First-principles data

compound, symmetry, case, expt., method, remark, result
Se3W, Im-3, -, -, DFT (r2SCAN), -, lattice constant a 8.947 Å; density 7.803 g/cm³; mean distance to the nearest neighbour 2.482 Å; shortest distance from W to its first shell of neighbours 2.482 Å; longest distance from W to its first shell of neighbours 2.482 Å
Ca4ClHN2, R-3m, -, -, hybrid DFT (HSE06), -, volume 17.5 Å³ per atom
2H-NbS2, P6_3/mmc, +2.4% biaxial (0001) strain at constant perpendicular cell length, "unstrained NbS2 (2H, P63/mmc): band gap 0 eV (a metal, no gap)", HSE06+D3(BJ), -, calculated band gap 0.00 eV
GaS, R-3m, uniaxial strain ε = -1.5% along [0001], "GaS (3R rhombohedral R-3m): highest zone-centre phonon 362 cm⁻¹ (film, Raman)", rev-vdW-DF2, without LO-TO splitting, top optical phonon 354 cm⁻¹
MgHgGe2As4, I-4, -, -, PET-OMat-S (machine-learned potential), -, shear modulus (Hill average) 24.93 GPa; Young's modulus (Hill average) 64.19 GPa; elastic constant C11 75.14 GPa; elastic constant C12 39.72 GPa; elastic constant C13 39.05 GPa; elastic constant C33 67.65 GPa
CuPt3, P4/mmm, -, -, rev-vdW-DF2, -, density of states within about 0.2 eV of the Fermi level 1.421 states/eV per atom; mean Fermi velocity 3.325 10⁵ m/s
AlAuHf, P-6m2, -, -, hybrid DFT (HSE06), -, volume 17.9 Å³ per atom
O6PbSn2Sr, R3, "under uniaxial strain of +1.6% in the [0001] direction, other dimensions fixed", -, DFT (r2SCAN), without LO-TO splitting, top optical phonon 607 cm⁻¹
YAgS2, P2/m, -, -, vdW-DF2, -, volume 25.8 Å³ per atom
Bi2S2Te, C2/m, "under uniaxial strain of +1.5% in the [100] direction, other dimensions fixed", -, r2SCAN+D3(BJ), without LO-TO splitting, top optical phonon 239 cm⁻¹
ScNbCo4, F-43m, -, -, PBEsol+SOC, -, density of states within about 0.2 eV of the Fermi level 1.300 states/eV per atom
HfInTiZn, P4mm, -, -, DFT (r2SCAN), -, "density of states within about 0.2 eV of the Fermi level 0.926 states/eV per atom; mean Fermi velocity 2.704 10⁵ m/s; Drude plasma energy (mean over directions) 3.645 eV; Drude plasma energy (in the basal plane) 4.049 eV; resistivity times mean free path, ρλ (mean over directions) 12.55 10⁻¹⁶ Ω m²; resistivity times mean free path, ρλ (in the basal plane) 10.58 10⁻¹⁶ Ω m²"
2H-WSe2, P63/mmc, +3% shear strain between [11-20] and [0001], -, optB88-vdW, -, energy relative to the unstrained cell 0.804 meV/atom; shear stress 0.397 GPa
CaGa2Si2, P-3m1, on the lattice of LaGa2Si2, -, MS-B86bl, -, density of states within about 0.2 eV of the Fermi level 0.329 states/eV per atom
BeCd2ZnSe4, R3m, -, -, DFT (PBEsol), without LO-TO splitting, top optical phonon 520 cm⁻¹
Ga3AlP4, Amm2, on the lattice of Ga3AlAs4, -, r2SCAN+D4, -, calculated band gap 1.53 eV